DFT results

compound & space group & system & lab value & theory & remark & result \\
\hline
HgCd$_{2}$Te$_{2}$S & Cmc2$_{1}$ & - & - & r²SCAN+rVV10 & - & volume 31 Å³/atom \\
MgHfO$_{3}$ & R3c & - & - & r²SCAN's harmonic phonons, and in part a learned potential's expansion of a structure that it relaxed and DFT didn't & - & zero-point shift of the gap, with r2SCAN's phonons -666 meV; shift of the gap at 300 K from the static crystal's, with r2SCAN's phonons -831 meV; change of the gap with temperature near 300 K, with r2SCAN's phonons -1.046 meV/K \\
CeNi5B2 & Immm & - & - & r²SCAN & - & volume 11 Å³/atom \\
PrRh2Si2(001) slab & I4/mmm & - & - & RPA, on RPBE's structures & - & adsorption energy of CO in the RPA -1.09 eV \\
Dy2TeS2 & Immm & - & - & r²SCAN & 4f moments left out & net moment 0.0 μB/atom \\
TaTe$_{3}$ & Cmcm & - & - & rev-vdW-DF2 & - & net moment 0.0 μB/atom \\
BaCaFeF$_{7}$ & P2$_{1}$/c & - & - & r²SCAN+U & the magnetic order is undecided & largest atomic moment 4.04 μB; magnetisation 0.00 T; lead of parallel spins over the best other order -1 meV per magnetic atom \\
SnTa$_{2}$O$_{6}$ & C2/c & point defect Na$_{\mathrm{i}}$ & - & r²SCAN, against HSE06's band edges & - & defect's donor level, below the conduction-band bottom 0.25 eV; defect's deepest level, from the nearer band edge 0.25 eV \\
Ra2IrO5 & Pnma & - & - & r²SCAN+rVV10 & - & largest atomic moment 1.00 μB; magnetisation 0.00 T; lead of parallel spins over the best other order -70 meV per magnetic atom \\
ZnIn2S4 & P63mc & - & volume = 22.63 Å³/atom (diffraction) & r²SCAN+rVV10 & - & volume 23 Å³/atom \\
Th$_{3}$Pd$_{2}$Ge$_{4}$ & C2/m & - & - & r²SCAN & - & energy of formation -0.9 eV/atom \\
luzonite-type In$_{3}$GaAs$_{4}$ & P-43m & start: HSE06 & In0.75Ga0.25As (alloy, F-43m): band gap = 0.57 eV (12 K, band-to-band photoluminescence peak) & GW (G0W0@HSE06) & - & theoretical band gap 0.7 eV \\
TlBa7(O2)8 & Fmm2 & (101) surface & - & r²SCAN & - & surface energy 0.4 J/m2 \\
Zn2TiO4 & P4322 & - & formation enthalpy = -1649.8 kJ/mol (tetragonal, 298 K) & r²SCAN & - & energy of formation -2.4 eV/atom \\
Sc$_{2}$InN & P6$_{3}$/mmc & point defect Be$_{\mathrm{i}}$ & - & r²SCAN & - & binding energy of one added Be atom -1.23 eV; volume that one added Be atom takes up 5.9 Å³; change of the cell's net moment with one Be atom added 0.00 μB \\
CaY$_{3}$Mg$_{8}$ & P3m1 & - & - & r²SCAN & - & mean energy of a set of vacancies 1.39 eV \\